When ordered MgCuS$_{1.5}$Se$_{0.5}$ in No. 156 is calculated with GGA-PBEsol, the density of states within about 0.2 eV of the Fermi level is 0.532 states/eV per atom. We ran GGA-PBEsol on ordered SrHf$_{0.5}$Zr$_{0.5}$O$_{3}$ in No. 123 and found that its mean electron mass is 0.48 electron masses. When GaAs (F-43m) is measured, the volume is 22.59 Å³/atom (diffraction). When GaAs in P63/mmc is calculated with GFN1-xTB (tight binding) (remark: doubtful: it relaxed to a cell whose proportions differ from the given one's by over 8%), the volume is 31.1 Å³ per atom. When Ti7TaSiC3 in Cm (+1.5% shear strain between [001] and [010]) is calculated with GGA-PBE, the density of states within about 0.4 eV of the Fermi level is 0.703 states/eV per atom, the energy relative to the unstrained cell is 0.162 meV/atom and the shear stress is 0.222 GPa. When ZrS2 in P-3m1 is calculated with GW (G0W0@LDA), the calculated smallest direct gap is 2.426 eV. We ran GGA-PBE on ordered Hf$_{0.75}$Ti$_{0.25}$S$_{2}$ in No. 115 (in the Hf$_{3}$ZrS$_{8}$ lattice) and found that its hole mass (harmonic mean over directions) is 0.327 m_e. When the bismuth aluminum oxide BiAlO$_{3}$ in No. 99 is calculated with WC, the volume is 11.7 Å³ per atom. In the lab, CdS (F-43m) shows a volume of 24.81 Å³/atom (diffraction). We ran r²SCAN+D4 on rock-salt CdS and found that its volume is 20.1 Å³ per atom. When intermetallic DyNiGa$_{3}$ in No. 63 is calculated with GGA-PBE, the lattice constant a is 5.924 Å, the lattice constant b is 10.18 Å and the lattice constant c is 5.844 Å. In experiments on SnSe2 (P-3m1), the band gap is 1.2 eV (300 K, optical absorption). We ran GLLB-SC on SnSe2 in I-42d and found that its calculated band gap is 2.51 eV. When intermetallic IrRhAl$_{2}$ in No. 123 (under biaxial strain of +2% in the (001) plane) is calculated with r²SCAN, the calculated band gap is 0.00 eV. We ran GGA-PBEsol on a nanosheet of Sr$_{3}$SO$_{6}$ and found that its electron affinity is 1.58 eV. We ran r²SCAN on B$_{6}$P in No. 166 and found that its volume is 8.7 Å³ per atom. We ran LDA on the iron nickel selenide Fe$_{3}$Ni$_{3}$Se$_{8}$ in No. 12 and found that its net moment is 0.12 μB per atom. When TaNbCo4 in P-6m2 (no spin) is calculated with GGA-PBEsol, the density of states within about 0.4 eV of the Fermi level is 1.508 states/eV per atom. We ran PET-OMat-S (machine-learned potential) on intermetallic GdPt$_{2}$AgZn$_{2}$ in No. 44 (under biaxial strain of -1.2% in the (001) plane) and found that its volume is 17.4 Å³ per atom.